Calculated properties

Formula, Space group, System, Functional, Remark, Result, lab value
IrAgCu2, Pmm2, in the CoAgCu2 lattice, PBEsol, -, calculated VBM–CBM gap 0.0 eV, -
NaBaZrBiO6, P42/mmc, -, PBE, doubtful, m_e* 0.34 m0, -
PtSSe, -, "2D form, +1.6% in-plane biaxial strain", rVV10, -, "strain energy 5.631 meV atom⁻¹; average in-plane stress σ_2D (+ tensile, − compressive) 1.443 N/m", -
KTaO3, Cmcm, -, MACE-MPA-0 (machine-learned potential), -, formation energy -2.6 eV per atom, "KTaO3 (perovskite, Pm-3m): formation enthalpy = -1408 kJ/mol (powder, calorimetry)"
GaN, P-6m2, 10 GPa, PBEsol, -, mass density 7.318 g/cm^3; average nearest-neighbor distance 2.123 angstrom; minimum Ga–neighbor distance d_min 2.123 angstrom, GaN (P63mc) at ambient pressure: density = 6.095 g/cm³
anti-NiAs-type NbN, -, -, LDA, -, density of states within about 0.2 eV of the Fermi energy 0.299 states/eV per atom; E − E(I41md) 122.7 meV atom⁻¹, -
PdPtSe2S2, -, "2D form, uniaxial strain of +0.75% parallel to the shortest primitive vector", PBE, -, conduction band minimum below the vacuum level 4.3 eV, -
RbLiSe2, P63/mmc, -, PBEsol, -, mass density 3.733 g/cm^3; average nearest-neighbor distance 2.833 angstrom; a-axis length 5.108 angstrom; length of lattice vector c 9.854 angstrom; mean distance between the rubidium site and the 6 closest atoms 3.197 angstrom, -
SiC, P3m1, +1% [0001] uniaxial strain, PBEsol, -, average volume per atom 10 Å³/atom, "unstrained SiC (51-layer polytype, R3m): volume = 10.34 Å³/atom (diffraction)"
MnTiO2Br2, Pmm2, under biaxial strain of +2% in the (001) plane, vdW-DF, -, magnetic moment per atom 0.8 μB/atom, -
Sn5C4Ge, R3m, -, r2SCAN, doubtful: it includes the strain energy of another functional's geometry, formation energy 0.7 eV per atom, -
BaSi6, Cmcm, -, PW91, -, density of states within about 0.4 eV of the Fermi energy 0.302 states/eV per atom, -
Li5CdAg6Sn4, Fmm2, -, PBE, -, density of states within about 0.4 eV of the Fermi energy 0.278 states/eV per atom, -
In3BP2As2, R3m, -, r2SCAN, -, average volume per atom 24 Å³/atom, -
Ba2ZrSnO6, P4/mmm, -, r2SCAN, doubtful, directionally averaged hole effective mass (harmonic mean) 1.196 m0, -
Zr2Ti4NbN7, R-3m, +1% biaxial strain in the (0001) plane, PET-OMAD-S (machine-learned potential), -, strain energy 2.206 meV atom⁻¹; mean in-plane stress σ_∥ (positive = tensile) 3.442 GPa, -
orthorhombic NiGe, -, +1.6% [100] uniaxial strain, r2SCAN, -, density of states within about 0.2 eV of the Fermi energy 0.255 states/eV per atom, -
rock-salt YSe, -, -, PBE, -, a-axis length 5.771 angstrom; mass density 5.802 g/cm^3; average nearest-neighbor distance 2.885 angstrom, a = 5.711 Å
K2Te3, Pnma, under biaxial strain of +2.25% in the (001) plane, PBE+D3(BJ), -, average volume per atom 37 Å³/atom, unstrained K2Te3 (Pnma): volume = 38.32 Å³/atom (diffraction)
InSc2AlN4, I-4m2, -, revTPSS, -, calculated smallest direct gap 1.569 eV, -
La2ScAlO6, R-3, under biaxial strain of +0.8% in the (0001) plane, SCAN, -, directionally averaged hole effective mass (harmonic mean) 1.046 m0; strain energy 1.770 meV atom⁻¹; mean in-plane stress σ_∥ (positive = tensile) 3.219 GPa, -
Sr2Mn2O5, Pbam, under biaxial strain of +0.75% in the (010) plane, MACE-MPA-0 (machine-learned potential), not the ground state, strain energy 0.657 meV atom⁻¹; mean in-plane stress σ_∥ (positive = tensile) 1.054 GPa, -
LuYO3, P3m1, -, GW (G₀W₀@PBE), doubtful: the result may have an error that comes from the set-up or the analysis, calculated VBM–CBM gap 4.3 eV, -
RbLiAu2, P4/mmm, -, BLYP, doubtful, Fermi-surface average of v_F 6.145 10⁵ m/s, -
CsRbAg2F6, P4/mmm, "P4/mmm ordering, 33% unlike pairs", MACE-MPA-0 (machine-learned potential), -, average volume per atom 18 Å³/atom, -
Au3Se2, P-421m, -, PBE, doubtful: it includes the strain energy of another functional's geometry, formation energy 0.1 eV per atom, -
fct CoPt, -, "AFM, alternating (110) planes", PBE, -, magnetic moment per atom 0.0 μB/atom, CoPt (P4/mmm): net moment = 1.2 μB/atom
BiP3Se2Te4, Imm2, -, vdW-DF-C09, -, density of states within about 0.2 eV of the Fermi energy 0.497 states/eV per atom, -
Ge6SSe2Te3, C2/m, -, PBE, -, a-axis length 7.114 angstrom; lattice constant b 12.32 angstrom; length of lattice vector c 7.086 angstrom; mass density 5.724 g/cm^3; average nearest-neighbor distance 2.838 angstrom; β angle of the conventional unit cell 109.5 degrees, -
stishovite (SiO2), -, -1.5% [100] uniaxial strain, HSE06@PBE, -, calculated VBM–CBM gap 7.6 eV, "unstrained SiO2 (P42/mnm): optical gap = 8.75 eV (single crystal, 290 K, optical absorption threshold)"
WMoSe4, Pmma, under biaxial strain of +2% in the (100) plane, PBE+D3(BJ), -, maximum first-shell bond length around tungsten 2.545 angstrom; perpendicular strain ε_⊥ along the (100) normal -0.766 %, -
GeSnO2, P4mm, -, r²SCAN+rVV10, -, average volume per atom 15 Å³/atom, -